Simulation summary

With PET-OMat-S (machine-learned potential), we obtain for Ag2CuAl [Imm2] an energy of formation of -0.06 eV per atom.

Calculations on WPtAg [P4/nmm] ((001) plane strained biaxially by +2.4%, remaining dimensions unchanged) with HSE yield a lowest optical phonon at the zone centre (negative if imaginary) of 11.62 cm⁻¹.

Calculations on SrYIr4 [F-43m] with r²SCAN yield a density of states within about 0.2 eV of the Fermi level of 0.887 states/eV per atom, a Drude plasma energy (mean over directions) of 3.403 eV and a resistivity times mean free path, ρλ (mean over directions) of 13.63 10⁻¹⁶ Ω m².

With MACE-MPA-0 (machine-learned potential), we obtain for LuCuO2 [R-3m] (+2% biaxial strain parallel to (10-10)) a lowest optical phonon at the zone centre (negative if imaginary) of 102.4 cm⁻¹.

With RPA@r²SCAN, we obtain for Ni2In-type SrF2 an energy relative to the fluorite structure of 151.8 meV/atom.

Calculations on La3Y3Zn3AlTl2 [Imm2] with HSE yield an energy of formation of -0.44 eV per atom.

With r²SCAN+D3(BJ)-ATM+SOC, we obtain for Ge4S5Se3 [Pm] (on the lattice of Pt4S5Se3) a density of states within about 0.4 eV of the Fermi level of 0.130 states/eV per atom.

Calculations on Ga2BP3 [Imm2] with PET-MAD-S 1.6 (machine-learned potential) yield a shear modulus (Hill average) of 71.73 GPa, a Young's modulus (Hill average) of 173.6 GPa, a Poisson's ratio (Hill average) of 0.210, a Vickers hardness (empirical estimate) of 10.83 GPa, a longitudinal speed of sound in a polycrystal of 7.020 km/s and a transverse speed of sound in a polycrystal of 4.254 km/s.

With MS-B86bl, we obtain for NdIr2 [Fd-3m] a net moment of 1.00 μB per atom. In the lab, it shows a saturation moment per atom of 0.533 μB (MgCu2 type, 0 K).

With SOGGA11, we obtain for NbNi [P4/mmm] (on the lattice of VNi) a net moment of 0.00 μB per atom.

Calculations on Sn2Ge3C [P3m1] (+2.4% biaxial strain in the (10-10) plane, other dimensions held) with MACE-MPA-0 (machine-learned potential) (remark: without LO-TO splitting) yield a top optical phonon of 431 cm⁻¹.

Calculations on Ga5B3P8 [R3m] (at the lattice parameters of Ga5B3As8) with GW (G₀W₀@PBE) yield a calculated smallest direct gap of 1.380 eV.

Calculations on Y3Zn2CdIn6 [C2/m] (+2% uniaxial deformation along [010]) with HSE yield a density of states within about 0.4 eV of the Fermi level of 0.307 states/eV per atom, an energy relative to the unstrained cell of 2.730 meV/atom and a uniaxial stress, positive in tension of 1.928 GPa.

With HSE, we obtain for YPdAs [F-43m] a volume of 21.1 Å³ per atom.

Calculations on CaMg6Y [P4/mmm] with DFT-LDA yield an energy of formation of -0.06 eV per atom.

With HSE, we obtain for ordered Hf0.75Ti0.25N [Cmmm] an energy of formation of -1.76 eV per atom.

Calculations on ordered GaP0.4Sb0.6 [I-4m2] with GGA-PBEsol yield a shear modulus (Hill average) of 36.30 GPa, a Young's modulus (Hill average) of 90.99 GPa, an elastic constant C11 of 115.5 GPa, an elastic constant C12 of 25.12 GPa, an elastic constant C13 of 43.87 GPa and an elastic constant C33 of 96.78 GPa.

With PET-OMat-S (machine-learned potential), we obtain for LiTlC [F-43m] a longitudinal speed of sound in a polycrystal of 4.094 km/s, a transverse speed of sound in a polycrystal of 2.505 km/s and an elastic Debye temperature of 336.9 K.

Calculations on Hg3NBr3 [Pm] with HISS+SOC yield a volume of 27.1 Å³ per atom.

Calculations on NbTa3Si2 [Fmm2] with r²SCAN+SOC yield an energy of formation of -0.63 eV per atom.

Calculations on Na2PbCdCl6 [R3] (under uniaxial strain of +1.5% in the [1-100] direction, other dimensions fixed) with evGW0@PBEsol yield a calculated smallest direct gap of 5.831 eV.

With PET-OMAD-S (machine-learned potential), we obtain for CsRbKIrBr6 [F-43m] a volume of 33.7 Å³ per atom.

With GFN1-xTB (tight binding), we obtain for GeSi6C [R3m] (+2.4% uniaxial deformation along [1-100]) a volume of 20.0 Å³ per atom.

With MACE-MPA-0 (machine-learned potential), we obtain for Pt6Ge2S [P-62m] (remark: doubtful: it relaxed to a cell whose proportions differ from the given one's by over 8%) an energy of formation of -0.14 eV per atom.

Calculations on 8H-ZnS with HSE yield a calculated band gap of 3.31 eV. When it is measured, the band gap is 3.83 eV (8H).

With r²SCAN+rVV10, we obtain for MnSe2 [P63/mmc] (at the lattice parameters of VSe2) a lowest optical phonon at the zone centre (negative if imaginary) of 19.06 cm⁻¹.

Calculations on TaNbVW [F-43m] with r²SCAN+D3(BJ) yield a volume of 16.0 Å³ per atom.

Calculations on Sr2PtAl2Ga [P-6m2] with HSE yield a calculated band gap of 0.00 eV.

With DD-RSH-CAM, we obtain for Cs2MgH4 [I4/mmm] (-1.6% uniaxial strain along [100]) a calculated smallest direct gap of 5.449 eV.

Calculations on Ag2ZnGeS4 [Pc] (at the lattice parameters of Ag2ZnSiS4) with r²SCAN yield a lowest optical phonon at the zone centre (negative if imaginary) of 31.40 cm⁻¹, a mean electronic relative permittivity of 6.368 and a long-wavelength refractive index (mean over directions) of 2.524.

Calculations on anatase-type ZrO2 [I41/amd] with GGA-PBEsol yield a calculated smallest direct gap of 4.111 eV. As measured, ZrO2 (monoclinic, P21/c) has a smallest direct gap of 5.3 eV (electron energy loss spectroscopy).

With PBEsol+U, we obtain for tetragonal YSi2 a density of states within about 0.2 eV of the Fermi level of 0.402 states/eV per atom.